Simulation summary

Formula & Symmetry & System & Functional & Remark & V/N [Å3/atom] & experimental value \\
\hline
Y₂BiO₂ & No. 139 & - & DFT-HSE06 & - & 20.1 & - \\
InGa₆Sb₇ & No. 119 & - & BEEF-vdW & - & 31.6 & - \\
Na₂YBiTe₃Se & No. 6 & -1% (010) biaxial strain & DFT-PBEsol & - & 29.6 & - \\
RbNaZn2P2 & P4mm & - & PET-OMat-S (machine-learned potential) & - & 23.5 & - \\
W₃Mo₆Mn₂Cr & No. 44 & - & DFT-HSE06 & - & 14.4 & - \\
NaCaClBr2 & Cmcm & - & DFT (LDA) & - & 25.8 & - \\
Co3Ni & Pm-3m & at 4.5 GPa & DFT-PBEsol & - & 10.2 & - \\
GaTaO4 & Cmmm & - & DFT-r2SCAN & - & 10.9 & - \\
Zr2Co2Sn & Cmmm & - & DFT-r2SCAN & - & 17.4 & - \\
La₄CS₂ & No. 65 & - & DFT-r2SCAN & - & 28.0 & - \\
HfScCu & P4/nmm & - & vdW-DF2 & - & 20.2 & - \\
TaNbCSe₂ & No. 156 & - & BEEF-vdW & - & 18.3 & - \\
MnPtNi₂N & No. 123 & - & DFT-PBEsol & - & 10.8 & - \\
BeCdSeTe & No. 25 & - & DFT-PBEsol & - & 24.7 & - \\
LaY₃Rh₄ & No. 8 & - & DFT-PBEsol & - & 20.9 & - \\
h-boron nitride & - & -2.4% (0001) biaxial strain & GFN1-xTB (tight binding) & - & 8.9 & unstrained BN (P63/mmc): volume = 9.04 Å³/atom (diffraction) \\
wurtzite magnesium selenide & - & +0.75% (112̄0) biaxial strain & BEEF-vdW & - & 27.4 & - \\
Fe₃CoMn₂ & No. 123 & at 10 GPa & DFT-r2SCAN & doubtful & 11.0 & - \\
V₃Mo₂ & No. 69 & - & GAM & - & 14.3 & - \\
CuSc₂O & No. 160 & +3% (0001) biaxial strain & DFT-HSE06 & - & 15.3 & - \\
NbMoN & No. 129 & +1% (001) biaxial strain & DFT-r2SCAN & - & 12.6 & - \\
MgHg₂O₃ & No. 164 & - & PET-MAD-S 1.6 (machine-learned potential) & - & 12.6 & - \\
YHfPt₄Ga₂ & No. 187 & - & BEEF-vdW & - & 18.4 & - \\
Sn₇Ge₃PbSi & No. 156 & - & DFT-r2SCAN & - & 31.2 & - \\